Calculated properties

When unstrained NbB2 (AlB2 type, P6/mmm) is measured, the resistivity is 32 μΩ cm (298 K). PBEsol predicts that AlB2-type NbB<sub>2</sub> in P6/mmm, hexagonal (under uniaxial strain of +1% in the [0001] direction) (remark: doubtful) has a phonon-limited resistivity at 300 K of 8.8 μΩ cm. PET-OMAD-S (machine-learned potential) gives trigonal CaCd<sub>2</sub>P<sub>2</sub> in P-3m1, trigonal (+2.4% biaxial strain parallel to (0001)) a mean lattice thermal conductivity at 300 K of 2.704 W/(m K), a lattice thermal conductivity across the c axis at 300 K of 2.915 W/(m K), a lattice thermal conductivity along the c axis at 300 K of 2.281 W/(m K) and a mean lattice thermal conductivity at 300 K with a single isotope of each element of 2.738 W/(m K). r2SCAN predicts that rhombohedral AlZrC<sub>2</sub> in R-3m, rhombohedral (remark: without LO-TO splitting) has a highest zone-center phonon of 647 cm⁻¹. PBEsol gives fluorite-type PtSn<sub>2</sub> in Fm-3m, cubic an elastic constant C44 of 23.09 GPa, a Poisson's ratio (Hill average) of 0.386, a longitudinal speed of sound in a polycrystal of 3.655 km/s, a transverse speed of sound in a polycrystal of 1.573 km/s and an elastic Debye temperature of 187.8 K. Experiment gives LaS (Fm-3m) a formation enthalpy of -456 kJ/mol (298 K). PBE gives rock-salt LaS a formation energy of -2.16 eV per atom. Measurements on unstrained ZnS (zincblende, F-43m) find an electron mass of 0.3 m_e (298 K). r2SCAN predicts that zinc-blende ZnS (-0.8% biaxial strain parallel to (001)) has an electron effective mass of 0.20 electron masses. LDA predicts that cubic VO in Pm-3m, cubic (with the lattice vectors of NbO) has a density of states within about 0.2 eV of the Fermi level of 0.807 states/eV per atom and a largest spin moment on one atom of 0.000 μB. PBEsol gives tetragonal BeO in P4<sub>2</sub>/mnm, tetragonal (sheared by +2.25% between the [100] and [001] axes) a mean distance to the nearest neighbour of 1.614 Å, a shortest distance from Be to its first shell of neighbours of 1.614 Å and a longest distance from Be to its first shell of neighbours of 1.671 Å. When unstrained AlN (P63mc) is measured, the volume is 10.43 Å³/atom (diffraction). MEAM (force field) predicts that wurtzite AlN (+2.4% biaxial strain parallel to (0001)) has a volume of 10.6 Å³ per atom. HSE06 predicts that trigonal ordered Sc<sub>0.25</sub>Al<sub>0.75</sub>N in P3m1, trigonal has a calculated smallest direct gap of 4.384 eV. In experiments on unstrained LaCo2B2 (I4/mmm), the band gap is 0 eV (metallic, no gap). PBEsol+SOC predicts that LaCo2B2 in I4/mmm (+1% uniaxial strain along [001]) has a calculated band gap of 0.00 eV. PBEsol gives trigonal TiMo<sub>2</sub> in P-3m1, trigonal a volume of 15.3 Å³ per atom. GFN1-xTB (tight binding) gives zinc-blende Si<sub>0.5</sub>Ge<sub>0.5</sub> (external pressure of 2 GPa) a volume of 22.6 Å³ per atom. In the lab, unstrained YZn (Pm-3m) shows a volume of 22.56 Å³/atom (diffraction). SevenNet-0 (machine-learned potential) predicts that B2 YZn (-1% biaxial strain parallel to (001)) has a volume of 22.8 Å³ per atom. As measured, SnCu (P63/mmc) has a volume of 19.33 Å³/atom (diffraction). PET-OMAD-S (machine-learned potential) gives NiAs-type SnCu a volume of 18.2 Å³ per atom. SevenNet-l3i5 (machine-learned potential) gives tetragonal IrPtNiAl<sub>3</sub> in P4mm, tetragonal an elastic constant C44 of 50.99 GPa, a Poisson's ratio (Hill average) of 0.432, a longitudinal speed of sound in a polycrystal of 4.579 km/s, a transverse speed of sound in a polycrystal of 1.585 km/s and an elastic Debye temperature of 224.6 K.